Simulation summary

monoclinic silver selenide (AgSe) (C2/c), (010) surface plane, 4.1 Å thick film by DFT-PBE → DOS at the Fermi level 1.050 states/eV per atom
fluorite-type CoSi2 (111) (Fm-3m), 15.3 Å thick film by DFT-PBE → E_vac − EF 5.09 eV [expt.: CoSi2 (Fm-3m): work function = 4.77 eV (photoemission in ultrahigh vacuum)]
monoclinic Ti4GeSi7 (C2) by DFT-PBE → density of states within about 0.4 eV of the Fermi energy 0.364 states/eV per atom
cubic Fe (001) (Fm-3m), 8.5 Å thick film by PET-MAD-S 1.6 (machine-learned potential) → surface energy per unit area 3.66 J/m2 [expt.: Fe (bcc, Im-3m): mean surface energy = 2.1 J/m²]
Mg3SSeTe (Imm2), As substituting for S, 1 in 5 by r2SCANh → computed largest energy gap near the Fermi level 1.701 eV, computed HOMO-LUMO gap 1.260 eV, total spin moment ms of the cell 1 μ_B, maximum spin magnetic moment on a single atom 0.346 μ_B
C14 Mg2Ca, point defect Sc_Ca, sublattice concentration 1/12 by DFT-PBEsol → lattice parameter a 6.168 angstrom, c 9.898 angstrom, mean dopant–neighbour distance over the 16 closest atoms 3.573 angstrom, relative change in volume per atom -1.610 %
orthorhombic intermetallic TiW2 (100) (Fmmm), 7.9 Å thick film by DFT-PBEsol → density of states within about 0.2 eV of the Fermi energy 1.000 states/eV per atom
Janus SnSSe, two-dimensional structure, 5 monolayers by r2SCAN+D3(BJ) → mh* (harmonic average over directions) 0.428 m₀
orthorhombic Sb2S3 (Pnma), two-dimensional structure, 2 monolayers by PBE+D3(BJ) → ionization potential (IP) 5.34 eV
cubic BAs (F-43m), (110) surface, 15.2 Å film by HSE06@PBE → EA 4.38 eV
tetragonal intermetallic Ca2CuAl7 (P4mm), neutral point defect Va_Ca (next to 12 Al and 4 Cu), periodic cell with 40 atoms by vdW-DF-cx → density of states within about 0.4 eV of the Fermi energy 0.300 states/eV per atom
FeTi2S4 (C2/m), (001) surface, 10.0 Å film by DFT-r2SCAN (remark: doubtful) → E_vac − EF 5.06 eV
CoNi3Ag4Cu8 (P3m1) by DFT-PBEsol → net magnetic moment μ 0.17 μ_B/atom
trigonal Zn5CdSTe5 (P3m1), point defect In_Cd, sublattice concentration 1/4 by DFT-PBEsol → substitutional energy 0.80 eV
monoclinic GeSiS2Se2 (C2) by DFT (LDA) → lattice parameter a 7.751 angstrom, lattice parameter b 9.156 angstrom, c 5.416 angstrom
CuPt-ordered GaInAs2 (11-20) (R3m), 12.5 Å thick film by DFT-PBEsol → ionization potential (IP) 4.89 eV
tetragonal SiGeO4 (100) (P-421m), 8.7 Å thick film by DFT-PBE → EA 5.58 eV
monoclinic InPS4 (C2), with +0.75% equibiaxial strain applied parallel to (100) by HSE06@PBE → computed largest energy gap near the Fermi level 3.336 eV, computed HOMO-LUMO gap 3.336 eV [expt.: unstrained InPS4 (I-4): band gap = 3.44 eV]
orthorhombic Ni2GeSi (100) (Pmn21), 8.5 Å thick film by optB88-vdW (remark: doubtful: it includes the strain energy of another functional's geometry) → surface energy per unit area 1.82 J/m2
orthorhombic zirconium titanium nitride (ZrTi4N5) (Immm), (001) surface plane, 22.9 Å thick film by DFT-PBE → mean nearest-neighbour (NN) spacing 2.100 angstrom, slab thickness d between the centres of the outermost atoms 21.37 angstrom, smallest interatomic separation 1.988 angstrom
InScSb2Te6, neutral point defect Va_Te (site 3 of 6) in a sheet, periodic cell with 20 atoms by DFT-PBEsol → vertical distance between the top and bottom atoms 7.446 angstrom, mean radial displacement of the defect's first coordination shell (positive outward) -0.039 angstrom, largest atomic shift in the host crystal 0.419 angstrom
anatase HfO2 (I41/amd), (001) surface, 13.2 Å film by HSE06@PBE → computed smallest direct gap 5.550 eV [expt.: bulk HfO2 (phase not stated): smallest direct gap = 5.9 eV]
TaVTeSe7 (P1) by DFT-PBEsol → net magnetic moment μ 0.04 μ_B/atom
monoclinic scandium aluminum indium nitride (Sc9AlIn2N12) (C2/m) by DFT-PBEsol → mh* (harmonic average over directions) 0.423 m₀, enthalpy of mixing ΔH_mix from the R-3m end members Sc3InN4 and Sc3AlN4 11.14 meV atom⁻¹
PbGeSe2, two-dimensional structure by DFT-HSE06 (remark: doubtful) → EA 3.66 eV
monoclinic PbSiGe2 (010) (Cm), 10.5 Å thick film by DFT-PBE → EA 4.51 eV
Heusler Ni2MnSb (110) (Fm-3m), 4.2 Å thick film by DFT-PBEsol → computed band gap 0.00 eV
rhombohedral lithium iridium rhenium oxide (Li2IrReO6) (R3), point defect Mo_Re, sublattice concentration 1/4 by DFT-PBEsol (remark: doubtful) → substitutional energy -1.38 eV
rhombohedral cadmium mercury zinc sulfide (CdHgZn3S5) (R3m) by SevenNet-0 (machine-learned potential) → bulk modulus K 61 GPa
monoclinic Co2GeSi (P21), neutral point defect Si_Co (next to 6 Co, 3 Ge and 4 Si), periodic cell with 32 atoms by DFT-PBEsol → mean radial displacement of the defect's first coordination shell (positive outward) 0.016 angstrom, largest atomic shift in the host crystal 0.198 angstrom
cubic nickel zinc germanide (Ni2ZnGe) (Fm-3m), neutral point defect Va_Zn, periodic cell with 32 atoms by DFT-PBEsol → density of states within about 0.4 eV of the Fermi energy 0.539 states/eV per atom
monoclinic magnesium cadmium zinc oxide (MgCdZn4O6) (Cm), (010) surface plane, 15.1 Å thick film by DFT-PBE → ionization potential (IP) 6.31 eV